Computed values

- Zn2P2S6 in C2/m: r²SCANh calculated energy gap 3.17 eV [expt.: band gap = 3.3 eV (optical absorption)]
- CaGeP2 in Pna21: HSE06 calculated energy gap 2.03 eV